Computed values

Mg2AgGaTe4 [I-42m] / r2SCAN meta-GGA / cell parameter a 6.432 Å / unit-cell edge length c 12.46 Å
InAl5N5As [P3m1], Si atom occupying a N lattice site (site 1 of 5), 1 out of 15 / r2SCAN meta-GGA / cell parameter a 3.320 Å / unit-cell edge length c 16.85 Å / ⟨d⟩ from the doped site to its 4 NNs 2.337 Å / atomic volume change ΔΩ/Ω_0 4.697 %
Sb2S2Se [R3m], Cl atom occupying a Se lattice site, 1 out of 7 / r2SCAN+D3(BJ) / cell parameter a 3.978 Å / unit-cell edge length c 28.13 Å / ⟨d⟩ from the doped site to its 3 NNs 2.986 Å / atomic volume change ΔΩ/Ω_0 2.523 %
ordered NbAs0.5P0.5 [Cm], Hf atom occupying a Nb lattice site (site 3 of 6), 16.7% Hf-doped / r2SCAN meta-GGA / cell parameter a 12.21 Å / b-axis lattice constant 3.402 Å / unit-cell edge length c 10.28 Å / ⟨d⟩ from the doped site to its 6 NNs 2.646 Å / atomic volume change ΔΩ/Ω_0 2.004 %
CaMgSc4O8 [R3m], Ba atom occupying a Ca lattice site, 1 out of 4 / r2SCAN meta-GGA / cell parameter a 6.285 Å / unit-cell edge length c 15.79 Å / ⟨d⟩ from the doped site to its 6 NNs 2.495 Å / atomic volume change ΔΩ/Ω_0 2.324 %
BaLu2O4 [Fd-3m] / r2SCAN meta-GGA / cell parameter a 9.788 Å
ordered In0.5Ga0.5As0.25Sb0.75 [Pm], Te atom occupying a Sb lattice site (site 3 of 3), 1 out of 12 / r2SCAN meta-GGA / cell parameter a 7.239 Å / b-axis lattice constant 4.430 Å / unit-cell edge length c 7.615 Å / ⟨d⟩ from the doped site to its 4 NNs 2.840 Å / atomic volume change ΔΩ/Ω_0 0.846 %
Ba5InAl5 [P-6m2], Ga atom occupying an Al lattice site (4-fold site), 1 out of 15 / r2SCAN meta-GGA (remark: doubtful: the cells may differ in a second way, such as a distortion that only some of them made, so their differences needn't come from the stated change) / cell parameter a 6.143 Å / unit-cell edge length c 11.21 Å / ⟨d⟩ from the doped site to its 4 NNs 2.662 Å / atomic volume change ΔΩ/Ω_0 0.608 %
FeCoB2 [Amm2], Cr atom occupying a Fe lattice site, 1 out of 6 / GGA-PBEsol / cell parameter a 2.987 Å / b-axis lattice constant 2.827 Å / unit-cell edge length c 7.290 Å / ⟨d⟩ from the doped site to its 7 NNs 2.140 Å / atomic volume change ΔΩ/Ω_0 0.713 %
CrNi7 [Fm-3m] / r2SCAN meta-GGA / cell parameter a 7.015 Å
Ba3NiN2O [P4/mmm] / r2SCAN meta-GGA / cell parameter a 4.051 Å / unit-cell edge length c 9.146 Å
Y2Co12P7 [P-6], Se atom occupying a P lattice site (site 1 of 3), 1 out of 14 / r2SCAN meta-GGA (remark: doubtful: the cells may differ in a second way, such as a distortion that only some of them made, so their differences needn't come from the stated change) / cell parameter a 8.986 Å / unit-cell edge length c 3.581 Å / atomic volume change ΔΩ/Ω_0 0.417 %
MgCuO2 [Cmme] / r2SCAN meta-GGA / cell parameter a 6.026 Å / b-axis lattice constant 8.224 Å / unit-cell edge length c 3.024 Å
Sr2Cu [Pnma] / r2SCAN meta-GGA / cell parameter a 6.924 Å / b-axis lattice constant 4.317 Å / unit-cell edge length c 15.62 Å
YbAgBi [P6_3mc] / r2SCAN meta-GGA (remark: doubtful) / cell parameter a 4.839 Å; vs expt.: a = 4.806, c = 7.776 Å (powder XRD)
HfTi3N [Pmn2_1] / r2SCAN meta-GGA / cell parameter a 5.985 Å / b-axis lattice constant 5.369 Å / unit-cell edge length c 4.838 Å
BaGeP2 [I-42d] / HSE06 hybrid DFT / cell parameter a 7.188 Å / unit-cell edge length c 8.012 Å / mass density 4.362 g/cm3 / average nearest-neighbor distance 2.559 Å / shortest interatomic distance 2.335 Å
Zr2Nb [P4/nmm] / r2SCAN meta-GGA / cell parameter a 3.346 Å / unit-cell edge length c 11.55 Å
Ta2Nb4Si5 [C2/c] / r2SCAN meta-GGA / cell parameter a 9.462 Å / b-axis lattice constant 16.75 Å / unit-cell edge length c 5.208 Å
Ti2IrCo2PtAl2 [P-4m2] / r2SCAN meta-GGA / cell parameter a 4.264 Å / unit-cell edge length c 6.035 Å / mass density 9.910 g/cm3 / average nearest-neighbor distance 2.603 Å / average distance d_avg from Pt to the 8 nearest atoms 2.624 Å
LuNi4Cd [F-43m] / r2SCAN meta-GGA / cell parameter a 6.911 Å / mass density 10.51 g/cm3 / average nearest-neighbor distance 2.573 Å / average distance d_avg from Lu to the 16 nearest atoms 2.898 Å
Ti2Te3 [R-3], I atom occupying a Te lattice site, 1 out of 18 / r2SCAN meta-GGA / cell parameter a 6.807 Å / unit-cell edge length c 19.05 Å / ⟨d⟩ from the doped site to its 4 NNs 2.935 Å / atomic volume change ΔΩ/Ω_0 0.580 %
Ga3Al2N5 [Imm2], Cd substituting for Ga (site 1 of 2), 1 in 15 / r2SCAN meta-GGA / cell parameter a 3.149 Å / b-axis lattice constant 15.84 Å / unit-cell edge length c 4.473 Å / ⟨d⟩ from the doped site to its 4 NNs 2.168 Å / atomic volume change ΔΩ/Ω_0 1.535 %
CuAl7 [P4/mmm], Li atom occupying a Cu lattice site, 1 out of 4 / r2SCAN meta-GGA / cell parameter a 3.954 Å / unit-cell edge length c 7.904 Å / ⟨d⟩ from the doped site to its 12 NNs 2.789 Å / atomic volume change ΔΩ/Ω_0 1.074 %